{"compound": "Sc2SnP", "space_group": "Cmcm", "method": "PBEsol", "volume [Å³/atom]": 20.8}
{"compound": "In6PSb3As2", "space_group": "C2", "method": "PET-MAD-S 1.6 (machine-learned potential)", "volume [Å³/atom]": 31.0}
{"compound": "Sn3InO", "space_group": "Pm-3m", "system": "-2% biaxial strain in the (001) plane", "method": "PBEsol", "volume [Å³/atom]": 22.0}
{"compound": "monoclinic CaN₆", "space_group": "P2₁/m", "method": "r2SCAN+SOC", "volume [Å³/atom]": 13.1}
{"compound": "CaZn2Al2", "space_group": "I4/mmm", "method": "r2SCAN+rVV10", "volume [Å³/atom]": 18.8}
{"compound": "rhombohedral NiSrBr₆", "space_group": "R3̄m", "method": "PET-MAD-S 1.6 (machine-learned potential)", "volume [Å³/atom]": 29.7}
{"compound": "PdSeO4", "space_group": "C2/c", "method": "PBEsol", "volume [Å³/atom]": 15.8}
{"compound": "K2PbO3", "space_group": "Cmc21", "method": "r2SCAN+rVV10+SOC", "volume [Å³/atom]": 18.1, "experiment": "K2PbO3 (P63/mcm): volume 15.87 Å³/atom (diffraction)"}
{"compound": "tetragonal ordered In₀.₂₅Ga₀.₂₅Al₀.₅N", "space_group": "P4̄2m", "system": "under biaxial strain of +1% in the (001) plane", "method": "r2SCAN", "volume [Å³/atom]": 11.9}
{"compound": "Tl3VSeS3", "space_group": "R3m", "method": "HSE06", "volume [Å³/atom]": 28.5}
{"compound": "hexagonal Ba₃B₂Hf₃O₁₂", "space_group": "P6̄2m", "method": "PBEsol", "volume [Å³/atom]": 14.1}
{"compound": "triclinic WOBr₄ (tungsten oxytetrabromide)", "space_group": "P1", "method": "vdW-DF2", "volume [Å³/atom]": 29.0}
{"compound": "HfVSi2C4", "space_group": "P3m1", "method": "HSE06", "volume [Å³/atom]": 11.9}
{"compound": "tetragonal AlCuMg₂Se₄", "space_group": "I4̄2m", "method": "r2SCAN+D4+SOC", "volume [Å³/atom]": 23.6}
{"compound": "orthorhombic Li₂SiSe₃", "space_group": "Imm2", "method": "SG4", "volume [Å³/atom]": 22.3}
{"compound": "orthorhombic Mg₂BaO₃", "space_group": "Immm", "method": "rigid-ion Morse (force field)", "volume [Å³/atom]": 13.3}
{"compound": "Te", "space_group": "P3121", "system": "at 1.5 GPa", "method": "r2SCAN+D3(BJ)", "volume [Å³/atom]": 32.2, "experiment": "Te (P3221) at ambient pressure: volume 33.77 Å³/atom (diffraction)"}
{"compound": "monoclinic HfK₂F₄BrCl", "space_group": "Cm", "system": "at 1.5 gigapascals", "method": "SevenNet-0 (machine-learned potential)", "volume [Å³/atom]": 21.0}
{"compound": "monoclinic TaRbSCl₄", "space_group": "C2", "system": "under biaxial strain of +1% in the (010) plane", "method": "r2SCAN", "volume [Å³/atom]": 29.4}
{"compound": "rhombohedral As₂SSe₂", "space_group": "R3̄m", "system": "under biaxial strain of -3% in the (0001) plane", "method": "vdW-DF-cx", "volume [Å³/atom]": 21.5}
{"compound": "ScZnAlO4", "space_group": "R3m", "method": "PET-OMAD-S (machine-learned potential)", "volume [Å³/atom]": 10.8}
{"compound": "PdSe2", "space_group": "Pa-3", "method": "optB86b-vdW", "volume [Å³/atom]": 20.1, "experiment": "PdSe2 (Pbca): volume 21.20 Å³/atom (diffraction)"}
{"compound": "L12 trinickel aluminide", "method": "optB86b-vdW", "volume [Å³/atom]": 11.1}
{"compound": "K2Te", "space_group": "P4/nmm", "method": "r2SCAN", "volume [Å³/atom]": 41.9, "experiment": "K2Te (Fm-3m): volume 45.15 Å³/atom (diffraction)"}